DFT results

- Ga4V5 [P63/mcm]: DFT-PBE incompressibility 153 GPa
- wurtzite magnesium telluride [P63mc]: HSEsol cell volume per atom 33.1 Å^3/atom [measured: volume = 32.42 Å³/atom (diffraction)]
- GaLi3I6 [C2/m]: r²SCAN+rVV10 ΔHf -1.01 eV atom⁻¹
- Ca2Y2Te5 [P-3m1]: DFT-HSE06 theoretical lowest direct bandgap 2.49 eV
- double perovskite ScLiK2F6: DFT-HSE06 theoretical lowest direct bandgap 9.49 eV
- cerium monosilicide [Pnma]: DFT-r2SCAN (remark: the magnetic order is undecided) maximum local magnetic moment 1.05 μ_B, spontaneous magnetization 0.00 T, magnitude of the spin polarisation P at the Fermi energy 0.0 %, E(lowest non-FM order) − E(FM) -2 meV per magnetic atom [measured: saturation moment per atom = 0.875 μB (orthorhombic FeB-type, single crystal)]
- Ba2SbI [R-3m]: DFT-PBE magnetic moment 0.00 μB/atom
- Pt2NiFe3Cr2 [Fmmm]: DFT-r2SCAN maximum local magnetic moment 3.17 μ_B, spontaneous magnetization 0.20 T, magnitude of the spin polarisation P at the Fermi energy 86 %, E(lowest non-FM order) − E(FM) -319 meV per magnetic atom
- ammonium chloride phase III: DFT-PBE calculated density 1.52 g/cm3, decomposition energy (negative if stable) 11 meV per atom, crystal binding energy relative to isolated atoms 3.24 eV atom⁻¹ [measured: NH4Cl (solid, Pm-3m): density = 1.5274 g/cm³ (298 K), cohesive energy = 1779.4 kJ/mol (enthalpy of atomisation at 298.15 K)]
- IrHfGe [Pnma]: DFT-r2SCAN calculated density 14.94 g/cm3, decomposition energy (negative if stable) -85 meV per atom, crystal binding energy relative to isolated atoms 6.68 eV atom⁻¹, electronic density of states at the Fermi level N(EF) 0.58 per eV per atom
- Y2LiTeBr5 [Pm]: rev-vdW-DF2 calculated density 4.66 g/cm3
- GaInSeS2 [Cmc21]: r²SCAN+rVV10 ΔHf -0.77 eV atom⁻¹
- Ca2BaF6 [P63/mcm]: DFT-r2SCAN calculated density 3.28 g/cm3, decomposition energy (negative if stable) 112 meV per atom, crystal binding energy relative to isolated atoms 5.39 eV atom⁻¹
- SnLuRb [P4/nmm]: DFT-HSE06 theoretical lowest direct bandgap 1.15 eV
- defect chalcopyrite HgGa2Te4 [I-4]: r²SCAN+rVV10 calculated density 6.34 g/cm3, decomposition energy (negative if stable) -20 meV per atom, crystal binding energy relative to isolated atoms 2.75 eV atom⁻¹ [measured: density = 6.42 g/cm³ (tetragonal defect chalcopyrite type, directly measured density)]
- VCoO3F [P21/m]: r²SCAN+U decomposition energy (negative if stable) 17 meV per atom